Computed values

Task: estimate the r²SCAN result for CsCl-type RhIn.
Answer: cell parameter a 3.204 Å, crystal density 10.99 g cm⁻³, mean nearest-neighbor separation 2.775 Å and mean separation ⟨d⟩ between rhodium and its 8 closest neighbors 2.775 Å
When RhIn (Pm-3m) is measured, a = 3.2 Å (CsCl type (B2)).

Q: What does r²SCAN give for VNi2Ga [P4/mmm]?
A: The cell parameter a is 2.623 Å, the unit-cell parameter c is 6.851 Å, the crystal density is 8.386 g cm⁻³ and the mean nearest-neighbor separation is 2.510 Å.

Task: estimate the HSE result for MnGa2S4 [I-4] (+3% biaxial strain in the (001) plane).
Answer: cell parameter a 5.676 Å, unit-cell parameter c 9.923 Å, crystal density 3.351 g cm⁻³ and lattice strain Δd/d0 of the (001) planes -3.478 %
Experiment gives unstrained MnGa2S4 (I-4) a = 5.46 Å (single crystal, X-ray diffraction). Experiment gives unstrained MnGa2S4 (α, C2/c) a density of 3.6 g/cm³ (X-ray density).

Q: What does r²SCAN give for Ge5Si2C [P3m1] (under uniaxial strain of -1.5% in the [11-20] direction)?
A: The cell parameter a is 3.789 Å, the unit-cell parameter c is 12.45 Å, the crystal density is 4.675 g cm⁻³, the mean nearest-neighbor separation is 2.222 Å, the distance from germanium to the closest atom in its first coordination shell is 2.241 Å and the maximum distance from Ge to its first-shell neighbors is 2.461 Å.

Q: What does r²SCAN give for c-Zr3N4 [I-43d]?
A: The cell parameter a is 6.776 Å, the crystal density is 7.039 g cm⁻³ and the mean nearest-neighbor separation is 2.215 Å.
In the lab, it shows a = 6.74 Å (powder) and a density of 7.15 g/cm³ (cubic (c-Zr3N4)).

Task: estimate the r²SCAN result for In2BP3 [I-4m2] (-1% (001) biaxial strain).
Answer: cell parameter a 3.732 Å, unit-cell parameter c 17.36 Å, crystal density 4.579 g cm⁻³, mean nearest-neighbor separation 2.307 Å, distance from boron to the closest atom in its first coordination shell 2.137 Å and maximum distance from B to its first-shell neighbors 2.137 Å

Q: What does r²SCAN give for ordered Cs0.5Rb0.5LaO2 [P-6m2] (+3% (0001) biaxial strain)?
A: The cell parameter a is 3.864 Å, the unit-cell parameter c is 13.19 Å, the crystal density is 5.453 g cm⁻³, the mean nearest-neighbor separation is 2.655 Å, the distance from rubidium to the closest atom in its first coordination shell is 3.042 Å and the maximum distance from Rb to its first-shell neighbors is 3.042 Å.

Task: estimate the r²SCAN result for L11 PdAg [R-3m].
Answer: cell parameter a 2.825 Å, unit-cell parameter c 13.85 Å, crystal density 11.15 g cm⁻³ and mean nearest-neighbor separation 2.825 Å

Task: estimate the r²SCAN result for Rb2LiIrF6 [Fm-3m].
Answer: cell parameter a 8.238 Å, crystal density 5.751 g cm⁻³ and mean nearest-neighbor separation 2.215 Å

Task: estimate the r²SCAN result for L10 NiPt [P4/mmm].
Answer: cell parameter a 2.706 Å, unit-cell parameter c 3.582 Å, crystal density 16.06 g cm⁻³ and mean nearest-neighbor separation 2.621 Å

Q: What does GGA-PBEsol give for NiGaO3 [P63/mmc]?
A: The cell parameter a is 3.133 Å, the unit-cell parameter c is 11.59 Å, the crystal density is 5.945 g cm⁻³, the mean nearest-neighbor separation is 1.928 Å, the distance from oxygen to the closest atom in its first coordination shell is 1.809 Å and the maximum distance from O to its first-shell neighbors is 2.026 Å.

Task: estimate the r²SCAN result for NbW4Mo [C2/m] (at 6 GPa).
Answer: cell parameter a 9.484 Å, b 4.478 Å, unit-cell parameter c 5.467 Å, crystal density 16.17 g cm⁻³, mean nearest-neighbor separation 2.729 Å and distance from niobium to the closest atom in its first coordination shell 2.733 Å